Computed values

Within HSE06, Cu2HgSiSe2Te2 (space group Ama2) (remark: doubtful: it includes the strain energy of another functional's geometry) is found to have an energy relative to the Fmm2 order of 33.52 meV/atom.

wolframite-type magnesium tungstate (uniaxial [100] strain of +1.5%, laterally clamped) was studied in PBEsol, where its lowest optical phonon at the zone centre (negative if imaginary) equals 97.79 cm⁻¹, its mean electronic relative permittivity equals 4.400 and its long-wavelength refractive index (mean over directions) equals 2.098. Experiment gives unstrained MgWO4 (P2/c) a refractive index of 2.0478 (at 633 nm, middle principal value, prism coupler).

trigonal RaAs2O6 (space group P-31m) (under uniaxial strain of +1.6% in the [1-100] direction) was studied in r²SCAN (remark: doubtful), where its hole mass (harmonic mean over directions) equals 2.276 m_e.

rhombohedral Sc3InO6 (space group R3) (using the Sc3VO6 cell parameters) was studied in evGW0@r2SCAN, where its onset of strong absorption (10 per μm) equals 6.784 eV, its reflectance at 589 nm equals 10.73 %, its refractive index at 589 nm equals 1.974, its extinction coefficient at 589 nm equals 0.000, its refractive index at 193 nm equals 2.573 and its extinction coefficient at 193 nm equals 0.015.